Within DFT-r2SCAN, tetragonal Ga3Al (P4/mmm, no. 123) is found to have a density of states N(E) averaged over approximately E_F ± 0.2 eV of 0.359 states/eV per atom.
Within DFT-PBEsol, tetragonal Cs2SrV4O12 (P4/mmm, no. 123) ([001] axis strained uniaxially by -3%) is found to have a cell volume per atom of 18.1 Å³/atom. In experiments on unstrained Cs2SrV4O12 (P4/mmm), the volume is 18.40 Å³/atom (diffraction).
Within MACE-MPA-0 (machine-learned potential), orthorhombic Re2RuPtSi2 (Pmn2_1, no. 31) (+1.6% (010) biaxial strain, out-of-plane dimension fixed) is found to have a strain energy of 14.24 meV per atom and an avg. in-plane stress (+ = tension) of 9.708 GPa.
Within DFT-PBEsol, orthorhombic Fe3Co6InAl2 (Immm, no. 71) is found to have a magnetic moment per atom of 1.25 Bohr magnetons per atom.
rhombohedral SnCdSeTe (R3m, no. 160) was studied in vdW-DF-cx (remark: doubtful: it includes the strain energy of another functional's geometry), where its formation energy equals -0.35 eV per atom.
Within DFT-r2SCAN, MgZn3O4 (Pm) (+0.75% biaxial strain in the (010) plane) is found to have an average electron effective mass of 0.24 m_e.
orthorhombic MnNiCl4 (Cmmm, no. 65) (+2.25% shear, axes [001] and [010]) was studied in DFT-PBE, where its mean nearest-neighbour distance equals 2.426 Å, its distance from manganese to the closest atom in its first coordination shell equals 2.453 Å and its largest Mn–ligand distance in the first coordination shell equals 2.547 Å.
NbPtSe2Te2 (P3m1) was studied in DFT (LDA) (remark: doubtful: it includes the strain energy of another functional's geometry), where its formation energy equals -0.44 eV per atom.
NbMoSi4 (Cmme) was studied in PET-OMAD-S (machine-learned potential), where its formation energy equals -0.57 eV per atom.
Within SevenNet-0 (machine-learned potential), tetragonal TiZn2Ge (P4/mmm, no. 123) is found to have a cell volume per atom of 15.7 Å³/atom.
Within revTPSS, orthorhombic SrZrPt2Ga2 (Imm2, no. 44) (at a pressure of 0.5 GPa) is found to have a density of states N(E) averaged over approximately E_F ± 0.2 eV of 0.594 states/eV per atom.
Within DFT (LDA), monoclinic Ag3Cu3Sn2 (Pm, no. 6) is found to have a cell length a of 4.936 Å, a unit cell dimension b of 4.467 Å, a unit-cell parameter c of 5.644 Å, a calculated density of 10.03 g/cm3, a mean nearest-neighbour distance of 2.707 Å and an angle between the a and c axes of the conventional cell of 91.14 deg.